First-principles data

| Compound | Symmetry | Case | measured | Functional | Remark | Volume per atom [Å^3/atom] |
|---|---|---|---|---|---|---|
| CdIn₂Se₄ | C2 | - | - | DFT-PBE | - | 30 |
| Zr2TiMoSi8 | P2 | - | - | MACE-MPA-0 (machine-learned potential) | - | 15 |
| cubic SrSnO₃ | Pm-3m | -2% axial strain in the [001] direction | unstrained SrSnO3 (Pnma): volume = 13.07 Å³/atom (diffraction) | rigid-ion Morse (force field) | - | 13 |
| CsO | F-43m | external pressure of 1 GPa | CsO (Immm) at ambient pressure: volume = 26.11 Å³/atom (diffraction) | DFT-PBE | - | 34 |
| Mg₄CuSe₅ | I4/mmm | - | - | SevenNet-0 (machine-learned potential) | - | 20 |
| Pb₂SnS₂Se | Imm2 | +2% axial strain in the [100] direction | - | PET-MAD-S 1.6 (machine-learned potential) | - | 27 |
| NaLi₂CuS₂ | P-6m2 | - | - | DFT-PBE | - | 16 |
| ordered CoAuIn₁.₅Al₁.₅ | Pm | (001) biaxial strain, ε = -2.4% | - | MACE-MPA-0 (machine-learned potential) | - | 18 |
| TiMoGe₂ | P-6m2 | (0001) biaxial strain, ε = +1.6% | - | DFT (LDA) | - | 15 |
| MgZnO2 | Cm | -2.4% uniaxial strain along [010] | - | DFT-r2SCAN | - | 12 |
| Ca₃SiSe | Imma | - | - | DFT-PBEsol | - | 30 |
| InNbO₄ | Cmmm | external pressure of 15 GPa | InNbO4 (P2/c) at ambient pressure: volume = 11.96 Å³/atom (diffraction) | CHGNet 0.3.0 (machine-learned potential) | - | 12 |
| CoCuIn2 | P4/mmm | - | - | SevenNet-l3i5 (machine-learned potential) | not the ground state; doubtful: it relaxed to a cell whose proportions differ from the given one's by over 8% | 17 |
| InB5P6 | P-62m | at 2 GPa | - | GFN1-xTB (tight binding) | - | 16 |
| PdPt₅ | P-6m2 | - | - | PET-OMat-S (machine-learned potential) | - | 16 |
| Ag₃In₃SnSb | Pm | (010) biaxial strain, ε = +2.4% | - | DFT-PBE | - | 25 |
| Ti2AgCu | P4mm | -0.75% biaxial strain in the (001) plane | - | EAM (force field) | doubtful: it relaxed to a cell whose proportions differ from the given one's by over 8% | 16 |
| ordered LiTa₀.₅Nb₀.₅O₃ | R3 | external pressure of 1.5 GPa | - | DFT (LDA) | - | 10 |
| W2Mo2SeTe7 | P3m1 | - | - | rev-vdW-DF2 | - | 25 |
| Sr2SnTiO6 | I4/m | -1.5% biaxial strain in the (100) plane | - | DFT-PBEsol | - | 12 |
| ordered Mg₀.₅Cd₀.₅Se | P3m1 | - | - | PET-OMat-S (machine-learned potential) | - | 28 |
| cubic BaSnO₃ | - | - | volume = 13.87 Å³/atom (diffraction) | DFT (LDA) | - | 14 |
| Er4FeNi6Ga6 | Im-3m | - | - | DFT-PBE | - | 17 |
| AgCu₂Sn | Pm | - | - | PET-OMAD-S (machine-learned potential) | - | 15 |